formula & symmetry & case & observed & theory & result \\
\hline
SnSi7 & P-4m2 & Si-site Ga (Ga(Si)) (site 3 of 4), doped with 14.3% gallium & - & r2SCAN & lattice parameter a 3.920 angstrom; c-axis lattice parameter 11.52 angstrom; mean dopant–neighbour distance over the 4 closest atoms 2.440 angstrom \\
Mg2ZnO3 & P-6m2 & Mg-site Cu (Cu(Mg)) (site 2 of 3), doped with 8.33% copper & - & r2SCAN & lattice parameter a 3.486 angstrom; c-axis lattice parameter 12.64 angstrom; mean dopant–neighbour distance over the 5 closest atoms 2.058 angstrom; change in average atomic volume 0.017 % \\
ScIn3O6 & R3 & - & - & LDA & lattice parameter a 5.417 angstrom; c-axis lattice parameter 14.36 angstrom; mass per unit volume 6.627 g cm⁻³; mean nearest-neighbour distance 2.086 angstrom; mean separation ⟨d⟩ between indium and its 6 closest neighbors 2.177 angstrom \\
NbWCN & Cm & - & - & LDA & lattice parameter a 7.566 angstrom; lattice constant b 2.903 angstrom; c-axis lattice parameter 5.036 angstrom; mass per unit volume 12.17 g cm⁻³; mean nearest-neighbour distance 2.161 angstrom; β angle of the conventional unit cell 131.7 ° \\
cubic CaTiO3 & Pm-3m & - & a = 3.85 Å (cubic perovskite, pseudocubic); CaTiO3 (Pnma): density = 4.05 g/cm³ & LDA & lattice parameter a 3.808 angstrom; mass per unit volume 4.090 g cm⁻³; mean nearest-neighbour distance 2.061 angstrom; mean separation ⟨d⟩ between calcium and its 12 closest neighbors 2.692 angstrom \\
Cu3TaSe4 (copper tantalum selenide) & P-43m & - & a = 5.664 Å (powder) & PBEsol & lattice parameter a 5.594 angstrom \\
BaH2 (barium dihydride) & Pnma & - & a = 6.792, b = 4.168, c = 7.858 Å (diffraction, on the paper's own axes), density = 4.21 g/cm³ (273 K, printed as specific gravity) & PBEsol & lattice parameter a 6.655 angstrom; lattice constant b 4.111 angstrom; c-axis lattice parameter 7.728 angstrom; mass per unit volume 4.378 g cm⁻³; mean nearest-neighbour distance 2.630 angstrom; minimum nearest-neighbour distance 2.558 angstrom \\
In2GaAl2As5 & R3m & - & - & PBEsol & lattice parameter a 4.128 angstrom; c-axis lattice parameter 50.66 angstrom; mass per unit volume 4.851 g cm⁻³; mean nearest-neighbour distance 2.488 angstrom; minimum nearest-neighbour distance 2.447 angstrom \\
rosiaite-type lead metaantimonate & - & - & a = 5.295, c = 5.372 Å (diffraction) & PBE & lattice parameter a 5.382 angstrom; c-axis lattice parameter 5.471 angstrom; mass per unit volume 6.614 g cm⁻³; mean nearest-neighbour distance 2.089 angstrom; minimum nearest-neighbour distance 2.025 angstrom \\
Y3Sc2Al2N7 & R3m & N-site S (S(N)) (site 2 of 7), 1 of 21 replaced & - & r2SCAN & lattice parameter a 3.258 angstrom; c-axis lattice parameter 55.69 angstrom; mean dopant–neighbour distance over the 6 closest atoms 2.502 angstrom; change in average atomic volume 3.035 % \\
Ta2AgCu3 & P3m1 & - & - & r2SCAN & lattice parameter a 2.782 angstrom; c-axis lattice parameter 13.48 angstrom \\
21R-carborundum & - & - & a = 3.079, c = 52.89 Å (21R) & PBE & lattice parameter a 3.095 angstrom; c-axis lattice parameter 53.14 angstrom \\